Computed values

CaCdZnS3 [Cm] was studied in r²SCAN+D3(BJ)-ATM, where its reciprocal of the direction-averaged inverse hole effective mass equals 0.707 m_e.
Within optB86b-vdW+U, rhombohedral ordered Mg0.5Zn0.5S0.5Se0.5 [R3m] (-0.8% biaxial strain in the (10-10) plane) is found to have an elastic strain energy of 0.955 meV atom⁻¹ and a mean in-plane stress σ∥ (positive = tensile) of -0.761 GPa.
Within HSE06, HfPd3Zn2 [P4/mmm] (on the lattice of NbPd3Zn2) is found to have a computed band gap Eg of 0.00 eV.
orthorhombic Rb2PdF2Br2 [Pmm2] was studied in PBEsol, where its volume equals 27.1 Å³ per atom.
tetragonal SnSi5C6 [P-4m2] was studied in PBEsol (remark: doubtful), where its reciprocal of the direction-averaged inverse hole effective mass equals 0.571 m_e.
MgZrF6 [Fm-3m] was studied in PET-MAD-S 1.6 (machine-learned potential), where its volume equals 15.9 Å³ per atom.
Within PBEsol, trigonal Ca3SrTaNbO9 [P3m1] is found to have a volume of 14.9 Å³ per atom.
tetragonal Ga2Te5 [I4/m] (-2.4% biaxial strain in the (001) plane) was studied in PET-MAD-S 1.6 (machine-learned potential), where its isotropic average of the lattice thermal conductivity tensor at 300 K equals 3.189 W/m-K, its lattice thermal conductivity κ⊥ (normal to c) at 300 K equals 2.770 W/m-K, its lattice thermal conductivity κL along c at 300 K equals 4.027 W/m-K and its mean phonon thermal conductivity κph at 300 K, excluding phonon-isotope scattering equals 3.255 W/m-K.
tetragonal Rb2TiBr4Cl2 [I4/mmm] was studied in PBEsol, where its static εr equals 9.6.
SrPdCl4 [I4/mcm] was studied in HSEsol, where its reciprocal of the direction-averaged inverse hole effective mass equals 1.859 m_e, its polycrystalline shear modulus in the Voigt-Reuss-Hill approximation equals 15.62 GPa, its Young's modulus E in the Hill approximation equals 41.58 GPa, its C11 equals 54.77 GPa, its C12 equals 32.53 GPa and its C13 equals 30.93 GPa.
Within LDA, rhombohedral AuCuF6 [R-3] (+4.5% shear strain between [0001] and [11-20]) (remark: doubtful: the gap is so narrow that the bands may be crossed or inverted) is found to have a computed direct band gap of 0.302 eV.
Within r²SCAN, tetragonal CuSO4 [I-4] (remark: doubtful: the cells may be in different spin or electronic states, so their differences needn't come from the stated change; without LO-TO splitting) is found to have a top zone-centre optical mode of 1063 cm⁻¹. When CuSO4 (Pnma) is measured, the highest zone-centre phonon is 1195 cm⁻¹ (powder, Raman).
tetragonal Cr8Al3C [P422] was studied in PBEsol, where its K0 equals 199 GPa.
Within PBEsol+D3(BJ), tetragonal Bi2GeS [I-42d] (remark: doubtful: it includes the strain energy of another functional's geometry) is found to have a formation enthalpy of 0.25 eV/atom.
monoclinic SrNbP2O8 [C2/m] was studied in PBEsol, where its elastic Debye temperature θD equals 440.6 K.
tetragonal BeCdGe2Bi4 [I-4] was studied in r²SCAN+SOC, where its density of states within about 0.2 eV of the Fermi energy equals 0.127 states/eV per atom.
Within PBEsol, tetragonal ordered V4Mo0.5W0.5Al [I4/mmm] is found to have a K0 of 191 GPa.
tetragonal TiMo [I4/mmm] (on the lattice of TiNb) was studied in r²SCAN, where its computed band gap Eg equals 0.00 eV.
tetragonal NiAuIn4 [P4/mmm] was studied in SevenNet-0 (machine-learned potential) (remark: without LO-TO splitting), where its top zone-centre optical mode equals 161 cm⁻¹.
Within MS0, cubic Mg2LuAg [F-43m] is found to have a formation enthalpy of -0.18 eV/atom.
trigonal Ba3HfZrTiO9 [P3m1] (+2% biaxial strain in the (0001) plane, other dimensions held) was studied in LAK, where its computed band gap Eg equals 3.06 eV.
Within optB86b-vdW, tetragonal Y2HfP3 [I4/mmm] is found to have a density of states within about 0.4 eV of the Fermi energy of 0.263 states/eV per atom.
Within PBEsol, orthorhombic ordered In0.25Ga0.25Al0.5N [Amm2] (-1.5% biaxial strain in the (001) plane, other dimensions held) is found to have an elastic strain energy of 7.285 meV atom⁻¹ and a mean in-plane stress σ∥ (positive = tensile) of -6.304 GPa.
Within r²SCAN, tetragonal CaRuPtSi2 [I-4m2] is found to have a volume of 16.9 Å³ per atom.
tetragonal Ta2Pd [I4/mmm] was studied in RPA@r²SCAN, where its formation enthalpy equals -0.22 eV/atom.
monoclinic TaWMo2C4 [P2/m] was studied in r²SCAN, where its formation enthalpy equals -0.07 eV/atom.
Within HSE06, DyWO4 [Cmmm] (remark: doubtful: the cells may be in different spin or electronic states, so their differences needn't come from the stated change) is found to have a computed band gap Eg of 1.81 eV.
orthorhombic Pb3Si3Ge2 [Pmm2] was studied in PBEsol, where its density of states within about 0.4 eV of the Fermi energy equals 0.235 states/eV per atom, its largest normal-mode wavenumber at the simulation cell's Brillouin-zone center equals 350.2 cm⁻¹ and its energy of mixing ΔE_mix (reference states: Pb3Ge5 and Pb3Si5, both in space group Pmm2) equals 20.78 meV atom⁻¹.
hexagonal Ni3Sn [P63/mmc] was studied in LDA+SOC, where its density of states within about 0.2 eV of the Fermi energy equals 0.584 states/eV per atom.
Within SOGGA, cubic TiTaNbAl [F-43m] is found to have a K0 of 165 GPa.
cubic ordered Zn0.75Hg0.25S [P-43m] was studied in r²SCAN, where its volume equals 21.0 Å³ per atom.
Within TM, monoclinic Ti3S2O4 [C2/m] (remark: doubtful: it includes the strain energy of another functional's geometry) is found to have an energy of mixing ΔE_mix (reference states: TiS2 and TiO2, both in space group P-3m1) of 12.23 meV atom⁻¹.